DFT results

[PBEsol+U] wurtzite zinc selenide, uniaxial [11-20] strain of +1%: static dielectric constant = 9.8 [experimental value: unstrained ZnSe (phase not stated): static permittivity 9.1 (single crystal, low frequency, cubic)]
[DFT (PBEsol)] Rb2Ag2TiSe4 (C222, No. 21), at the lattice parameters of K2Ag2TiSe4: static dielectric constant = 9.4
[r2SCAN meta-GGA] La2InGaO6 (R-3): static dielectric constant = 42.9
[r2SCAN meta-GGA] ZnS (zinc sulfide) (P3m1, No. 156), (0001) plane strained biaxially by +2.4%: static dielectric constant = 8.9 [experimental value: unstrained ZnS (F-43m): static permittivity 8.9 (300 K, oscillator fit to infrared reflectivity)]
[DFT (PBEsol)] ordered Rb0.5K1.5ZnSe2 (Cm, No. 8): static dielectric constant = 8.8
[DFT (PBEsol)] MgPbSe2 (Pmn21) (remark: doubtful): static dielectric constant = 21.5
[r2SCAN meta-GGA] CsRbAuBi (Ama2, No. 40), at the lattice parameters of CsKAuBi (remark: doubtful): static dielectric constant = 11.8
[DFT (PBEsol)] Al4SiC4 (P63mc), +2.25% uniaxial strain along [11-20], other dimensions held: static dielectric constant = 16.4
[DFT (PBEsol)] KSnSe3 (P-1, No. 2) (remark: doubtful): static dielectric constant = 13.6
[r2SCAN+D4] NaLiSrSiO4 (I-4), -1% biaxial strain in the (001) plane: static dielectric constant = 8.9
[DFT (PBEsol)] CsSrCO3F (P-6m2, No. 187), (11-20) plane strained biaxially by +1.5%: static dielectric constant = 7.6
[r2SCAN meta-GGA] MgWO4 (magnesium tungstate) (I41/a, No. 88): static dielectric constant = 18.8 [experimental value: MgWO4 (P2/c): static permittivity 18 (298 K, eps11 component, 5-500 kHz)]